Ba2Zn2PAsO (Cm), (010) surface, 6.1 Å film | HSE06 | calculated VBM–CBM gap: 1.42 eV
(100)-oriented Ta2Nb surface (I4/mmm, no. 139), 9.8 Å film | HISS+SOC | calculated VBM–CBM gap: 0.00 eV
Sc3As2S, (010)-cut slab, about 8 Å thick, with Al for the outermost Sc | HSE06 | calculated VBM–CBM gap: 0.00 eV
TiAuZnAl (P2/m, no. 10) | r2SCAN+D3(BJ)-ATM | calculated VBM–CBM gap: 0.00 eV
Y2Rh2Zn (Immm), (010) surface, 8.7 Å film | HSE06 | calculated VBM–CBM gap: 0.00 eV
MgPtIn, (110)-cut slab, about 11 Å thick | HSE06 | calculated VBM–CBM gap: 0.00 eV
VNiGe (Pnma, no. 62) | HSE06 | calculated VBM–CBM gap: 0.00 eV
(101)-oriented BaAl2Si2 surface (I4/mmm, no. 139), 8.0 Å film | HSE06 | calculated VBM–CBM gap: 0.00 eV
MgZn3W4N8 (C2/m, no. 12) | HSE06 | calculated VBM–CBM gap: 1.08 eV
SrTiO3 (P21/m) | HSE06 | calculated VBM–CBM gap: 5.76 eV [expt.: SrTiO3 (perovskite): band gap 3.2 eV (indirect, approximate)]
Au4GeO4 (P4_2/n, no. 86) | TASK | calculated VBM–CBM gap: 0.89 eV
(100)-oriented ZrNbGa surface (I4/mmm, no. 139), 7.6 Å film | HSE06 | calculated VBM–CBM gap: 0.00 eV
LaIrAl3, (100)-cut slab, about 9 Å thick, with Ge for the outermost Al | rev-vdW-DF2 | calculated VBM–CBM gap: 0.00 eV
(010)-oriented BiInSe3 surface (Pnma, no. 62), 8.2 Å film | HSE12s (remark: doubtful: the step to a band edge, which was taken from another method's bands, may not hold here) | calculated VBM–CBM gap: 2.21 eV [expt.: BiInSe3 (alloy, R-3m): band gap 0.85 eV (film, optical)]
(101)-oriented Sc2Sb surface (P4/nmm, no. 129), 14.7 Å film | r²SCAN | calculated VBM–CBM gap: 0.00 eV
MoIrRh3Ni3 (P-4m2, no. 115) | MS-PBEl | calculated VBM–CBM gap: 0.00 eV